First-principles data

DFT (PBEsol) run on trigonal Cd5HgS4Te2 in P3m1 finished: cell volume per atom = 27.7 Å3/atom
DFT-LDA run on rhombohedral Zn2Cu3Ge in R-3m finished: cell volume per atom = 12.9 Å3/atom
DFT-LDA run on tetragonal Rb2SCl4IBr in I4mm (remark: doubtful: it relaxed to a cell whose proportions differ from the given one's by over 8%) finished: cell volume per atom = 26.7 Å3/atom
rVV10 run on Pt3S2Se4 in Cm finished: cell volume per atom = 20.9 Å3/atom
DFT (PBEsol) run on cubic CaZrCl6 in Fm-3m finished: cell volume per atom = 34.3 Å3/atom
SevenNet-0 (machine-learned potential) run on Y2BiSbS6 in Pm finished: cell volume per atom = 24.1 Å3/atom
r2SCAN+SOC run on tetragonal Ag2CdSe4 in I41/a finished: cell volume per atom = 23.1 Å3/atom
DFT-LDA run on tetragonal Ti2MoNi in P4/mmm finished: cell volume per atom = 13.8 Å3/atom
r2SCAN+D4 run on trigonal TeSbBr in P3m1 finished: cell volume per atom = 33.5 Å3/atom
r2SCAN meta-GGA run on MgZr2N in C2/m (remark: doubtful) finished: cell volume per atom = 18.0 Å3/atom
PET-OMat-S (machine-learned potential) run on tetragonal Hf2VMoGa2 in P-4m2 finished: cell volume per atom = 17.2 Å3/atom
HSE06 hybrid DFT run on Ta2Ni4Al3Ge3 in I4/mmm finished: cell volume per atom = 13.4 Å3/atom
r2SCAN meta-GGA run on Mg2ZnCdTe4 in Pm, +2.4% biaxial strain in the (001) plane finished: cell volume per atom = 33.7 Å3/atom
DFT (PBEsol) run on tetragonal In2SnPb in I-4m2 finished: cell volume per atom = 27.1 Å3/atom
r2SCAN meta-GGA run on orthorhombic ordered Sc0.25In0.5Ga0.25N in Pmm2 finished: cell volume per atom = 11.6 Å3/atom
PET-OMat-S (machine-learned potential) run on rhombohedral InGa5AlAs7 in R3m finished: cell volume per atom = 24.6 Å3/atom
rMS-RPBEl run on rhombohedral Pb2AlTaO6 in R-3 finished: cell volume per atom = 12.3 Å3/atom
HSE06 hybrid DFT run on tetragonal ordered K1.5Rb0.5S in P-4m2, at 0.5 gigapascals finished: cell volume per atom = 34.5 Å3/atom
DFT (PBEsol) run on tetragonal Ni2Ag2Zn in I4/mmm finished: cell volume per atom = 13.3 Å3/atom
DFT-LDA run on monoclinic iodine in P2/c, under biaxial strain of -1% in the (001) plane finished: cell volume per atom = 37.8 Å3/atom; vs experimental value: unstrained I (Cmce): volume 41.15 Å³/atom (100 K, diffraction)
DFT (PBEsol) run on tetragonal Pt4Pd6LiZn in I4/mmm finished: cell volume per atom = 14.2 Å3/atom
DFT (PBEsol) run on orthorhombic V2Ru2CoPt3 in Fmmm finished: cell volume per atom = 13.3 Å3/atom
DFT-LDA run on tetragonal PbB2S4 in I422 finished: cell volume per atom = 18.0 Å3/atom
HSE12+SOC run on orthorhombic Hf4Nb4ZnIn in Cmmm finished: cell volume per atom = 19.8 Å3/atom
DFT (PBEsol) run on Ta2Se3 in P21/m, -3% biaxial strain in the (010) plane finished: cell volume per atom = 18.6 Å3/atom
PET-OMat-S (machine-learned potential) run on HfCoCuAl in Pmm2 finished: cell volume per atom = 14.7 Å3/atom
DFT (PBEsol) run on alpha-lead dioxide finished: cell volume per atom = 13.7 Å3/atom; vs experimental value: volume 13.49 Å³/atom (diffraction)
DFT (PBEsol) run on tetragonal Cu2ZnGeTe4 in I-42m, uniaxial strain ∥ [110]: -4.5% finished: cell volume per atom = 26.1 Å3/atom
r2SCAN meta-GGA run on tetragonal Hf5BN4 in I4/m, at 6 gigapascals finished: cell volume per atom = 11.8 Å3/atom
GFN1-xTB (tight binding) run on monoclinic SnSiGe5C in Cm finished: cell volume per atom = 21.5 Å3/atom
OFR2 run on hexagonal Ir7Ru in P-6m2 finished: cell volume per atom = 14.1 Å3/atom
rev-vdW-DF2 run on Ta4Pd5Au in Cmmm finished: cell volume per atom = 16.2 Å3/atom